Computed values

PET-OMAD-S (machine-learned potential) run on InGa2Al2As5 [I-4m2] finished: formation energy = -0.32 eV per atom
DFT-LDA run on GaAlN2 [P3m1], (11-20) facet, thickness t = 6.2 Å finished: surface energy per unit area = 2.31 J/m2
GGA-PBEsol run on TlAlSSe [R3m], (11-20) surface, 3.7 Å film finished: surface energy per unit area = 0.15 J/m2
GGA-PBEsol run on MgCNi3 [Pm-3m], Li dopant on a Mg site (Li(Mg)), with 25% lithium finished: lattice parameter a = 3.757 Å, avg. dopant–NN distance (12 neighbors) = 2.597 Å, atomic volume change ΔΩ/Ω0 = -1.343 %
r²SCAN run on IrCuAl4 [I422], (100) facet, thickness t = 6.0 Å (remark: doubtful) finished: electronic density of states near the Fermi level (within about 0.2 eV) = 0.318 states/eV per atom
Stillinger-Weber (force field) run on CdZn4S5 [R3m], (11-20) facet, thickness t = 7.7 Å finished: surface energy per unit area = 1.11 J/m2
HSE run on Ge2Sb2Te5 [P-1], (110) surface, 10.1 Å film (remark: doubtful: the step to a band edge, which was taken from another method's bands, may not hold here) finished: calculated direct band gap = 0.571 eV [measured: bulk Ge2Sb2Te5 (hexagonal, P-3m1): optical gap = 0.5 eV]
GGA-PBE run on Ti2CGa MAX phase [P63/mmc], Pb substituting for Ga, 25% Pb finished: electronic density of states near the Fermi level (within about 0.4 eV) = 0.400 states/eV per atom
PET-OMAD-S (machine-learned potential) run on Ta2WSi6 [C222] finished: lowest zone-center optical phonon frequency (negative if imaginary) = 127.1 cm-1
PET-OMat-S (machine-learned potential) run on TiCo5 [R32] finished: formation energy = -0.11 eV per atom
GGA-PBEsol run on HgZnS2 [P3m1] finished: calculated electronic band gap = 0.39 eV
GGA-PBEsol run on Hf4NbC5 [I4/mmm], O dopant on a C site (O(C)) (next to 5 Hf and 1 Nb), with 10% oxygen finished: electronic density of states near the Fermi level (within about 0.4 eV) = 0.224 states/eV per atom
MACE-MPA-0+D3(BJ) (machine-learned potential) run on 2H-lead(II) iodide, Bi dopant on a Pb site (Bi(Pb)), (0001)-oriented, in-plane biaxial strain of -0.75%, 1 of 9 sites doped finished: substitutional energy = 0.86 eV
PET-OMAD-S+D3(BJ) (machine-learned potential) run on In6As3SbP2 [P31m] finished: formation energy = -0.10 eV per atom
GGA-PBEsol run on TaVO5 [P21/m], (010) facet, thickness t = 5.6 Å finished: VBM depth below vacuum = 6.93 eV
GGA-PBEsol run on Ti3S4 [P63/m], (0001) surface, 6.7 Å film finished: mean nearest-neighbour distance = 2.328 Å, height difference between the highest and lowest nuclei in the film = 5.806 Å, min. internuclear distance = 2.290 Å
DFT-LDA run on 2H-tantalum disulfide, 2D sheet, 2-layer finished: energy of cleavage = 0.32 J/m2
r²SCAN run on SrEuSi2Ge2 [Imm2] (remark: doubtful: it includes the strain energy of another functional's geometry) finished: formation energy = -0.51 eV per atom
PET-OMat-S (machine-learned potential) run on arsenic tritelluride, neutral Te vacancy defect (Vac(Te)) (site 2 of 2) in a sheet, Te-rich case, periodic cell with 30 atoms finished: formation enthalpy = 0.60 eV
GGA-PBE run on monoclinic InGaO3 [C2/m], neutral Li in an interstitial position (Li(i)), simulation box of 30 atoms finished: displacement d_max of the most displaced host atom = 0.294 Å
PBE+D3 run on aluminum nitride, (10-10)-oriented film, roughly 14 Å in thickness, outermost Al sites occupied by In finished: calculated direct band gap = 0.751 eV
GGA-PBE run on zinc selenide, (10-10)-oriented film, thickness: approx. 14 Å finished: VBM depth below vacuum = 5.71 eV
r2SCAN+rVV10 run on tin carbide [P63mc], neutral Sn-on-C antisite (Sn(C)) (site 1 of 3), Sn-rich case, periodic cell with 48 atoms finished: formation enthalpy = 4.92 eV
PBE+D3(BJ) run on alpha-beryllium bromide finished: calculated widest DOS gap near the Fermi level EF = 5.333 eV, calculated occupied-unoccupied gap = 5.333 eV
GGA-PBE run on TiVO4 [P-421m], (100) facet, thickness t = 9.2 Å finished: mean nearest-neighbour distance = 1.830 Å, height difference between the highest and lowest nuclei in the film = 8.880 Å, min. internuclear distance = 1.750 Å
GGA-PBEsol run on Zr2SiGeO8 [Pmmm] finished: harmonic mean of the directional hole effective masses = 2.382 m0
GGA-PBE run on HfPtSi [Pnma] finished: lattice parameter a = 6.595 Å, lattice parameter b = 3.900 Å, c-axis lattice parameter = 7.571 Å [measured: a = 6.544, b = 3.88, c = 7.5 Å (X-ray diffraction, on the paper's own axes)]
GGA-PBEsol run on LaRhSi3 [I4mm], Pd dopant on a Rh site (Pd(Rh)), with 11.1% palladium finished: lattice parameter a = 4.248 Å, c-axis lattice parameter = 9.778 Å, avg. dopant–NN distance (5 neighbors) = 2.419 Å, atomic volume change ΔΩ/Ω0 = 0.239 %
GGA-PBEsol run on Hf3C2N [I4/mmm] finished: atomic volume = 12.0 Å3/atom
GGA-PBEsol run on Pt2GeSi [Pmma], (100) facet, thickness t = 7.4 Å finished: electronic density of states near the Fermi level (within about 0.2 eV) = 0.273 states/eV per atom
PET-MAD-S 1.6 (machine-learned potential) run on B2 NiAl [Pm-3m], Zn substituting for Al, 1 in 16 finished: substitutional energy = 0.75 eV
PET-MAD-S 1.6+D3(BJ) (machine-learned potential) run on zinc-blende GaAs [F-43m], Pb substituting for Ga, 1 in 16 finished: substitutional energy = 1.59 eV